Calculated properties

PBE+U predicts that Rb2EuZn7 in Cmcm, No. 63 has an average volume per atom of 27.4 Å^3/atom.
PET-OMat-S (machine-learned potential) predicts that HfSi2O6 in C222 (-2.4% biaxial strain in the (100) plane) has an average volume per atom of 16.8 Å^3/atom.
MACE-MPA-0 (machine-learned potential) predicts that CdCo6Ge6 in P6/mmm has an average volume per atom of 13.4 Å^3/atom.
PET-MAD-S 1.6 (machine-learned potential) gives MoCrNi2 in P4/mmm, No. 123 (+2.4% biaxial strain in the (001) plane) an average volume per atom of 12.1 Å^3/atom.
DFT (PBEsol) gives CuCr2O4 in Fd-3m an average volume per atom of 10.0 Å^3/atom. Experimentally, CuCr2O4 (I41/amd) has a volume of 10.10 Å³/atom (293 K, diffraction).
MEAM (force field) gives Fe4Co in I4/mmm, No. 139 an average volume per atom of 11.7 Å^3/atom.
DFT (PBEsol) gives SbO2 in Fm-3m an average volume per atom of 12.0 Å^3/atom. In the lab, SbO2 (Pna21) shows a volume of 12.90 Å³/atom (diffraction).
PBE+D3(BJ) gives tin disulfide (SnS2) in Pa-3, No. 205 an average volume per atom of 21.0 Å^3/atom.
DFT (PBEsol) gives Ti6Ni7Ga16 in Fm-3m, No. 225 (at 1.5 GPa) an average volume per atom of 13.7 Å^3/atom.
PBE+D3(BJ) predicts that rock-salt InSe in Fm-3m has an average volume per atom of 24.9 Å^3/atom.
MACE-MPA-0 (machine-learned potential) gives La7Ni3 in P6_3mc, No. 186 (-1% biaxial strain in the (10-10) plane) an average volume per atom of 28.3 Å^3/atom. As measured, unstrained La7Ni3 (P63mc) has a volume of 28.83 Å³/atom (diffraction).
DFT-LDA gives CuAlF4 in Cmmm, No. 65 an average volume per atom of 11.0 Å^3/atom.
DFT (PBE) gives potassium tritelluride (K2Te3) in Pnma, No. 62 (+0.75% biaxial strain in the (001) plane) an average volume per atom of 39.7 Å^3/atom. Measurements on unstrained K2Te3 (Pnma) find a volume of 38.32 Å³/atom (diffraction).
rVV10 gives ordered In2S1.5Te1.5 in C2/m, No. 12 (+1% biaxial strain in the (100) plane) an average volume per atom of 28.8 Å^3/atom.
MACE-MPA-0 (machine-learned potential) predicts that ordered W0.5Mo0.5O3 in I4/mmm, No. 139 (at 7.5 GPa) has an average volume per atom of 13.8 Å^3/atom.
PET-MAD-S 1.6+D3(BJ) (machine-learned potential) predicts that In3Ga2AlN6 in P3m1, No. 156 (+1% uniaxial strain along [0001]) has an average volume per atom of 13.2 Å^3/atom.
DFT-LDA predicts that In2B3P5 in Fmm2 (at 0.5 GPa) has an average volume per atom of 17.9 Å^3/atom.
PBE+U predicts that MgCdCr3O8 in P6_3mc, No. 186 has an average volume per atom of 11.7 Å^3/atom.
LDA+U gives PbVO3 in P4mm, No. 99 (no spin) an average volume per atom of 11.2 Å^3/atom. Measurements on PbVO3 (P4mm) find a volume of 13.49 Å³/atom (293 K, diffraction).
PET-MAD-S 1.6 (machine-learned potential) gives CsAu3O2 in P-3m1, No. 164 (remark: doubtful: it relaxed to a cell whose proportions differ from the given one's by over 8%) an average volume per atom of 25.0 Å^3/atom.
rev-vdW-DF2 gives TiMoS4 in P-6m2 (at 0.5 GPa) an average volume per atom of 18.1 Å^3/atom.
GFN1-xTB (tight binding) gives Al4P3As in P-4m2 (+0.75% biaxial strain in the (001) plane) an average volume per atom of 21.6 Å^3/atom.
r2SCAN+rVV10 gives Ga3Zn in Pm-3m, No. 221 an average volume per atom of 16.5 Å^3/atom.
MACE-MPA-0 (machine-learned potential) predicts that L21 TmAu2In has an average volume per atom of 21.0 Å^3/atom. Experiment gives TmAu2In (Fm-3m) a volume of 20.14 Å³/atom (diffraction).
DFT (r2SCAN) predicts that TiCd in P4/nmm, No. 129 has an average volume per atom of 18.8 Å^3/atom. When it is measured, the volume is 18.88 Å³/atom (diffraction).
DFT-LDA gives AuGaC2O6 in R-3, No. 148 an average volume per atom of 10.3 Å^3/atom.
DFT-LDA gives BaSrZr2O6 in Fm-3m (-1.6% biaxial strain in the (001) plane) an average volume per atom of 13.7 Å^3/atom.
DFT-LDA predicts that FeCoNi2 in Pmm2, No. 25 (-1% uniaxial strain along [001]) has an average volume per atom of 10.1 Å^3/atom.
DFT (PBE) predicts that ErLa2Mn8C6 in Fmmm, No. 69 has an average volume per atom of 11.6 Å^3/atom.
DFT (PBE) gives ZnPtAgGa in F-43m, No. 216 an average volume per atom of 15.9 Å^3/atom.
PBE+D3(BJ) predicts that ZrSnSe4 in P2/m, No. 10 (-3% biaxial strain in the (100) plane) has an average volume per atom of 24.5 Å^3/atom.
GFN1-xTB (tight binding) gives B4N3As in Amm2, No. 38 (remark: doubtful: it relaxed to a cell whose proportions differ from the given one's by over 8%) an average volume per atom of 10.4 Å^3/atom.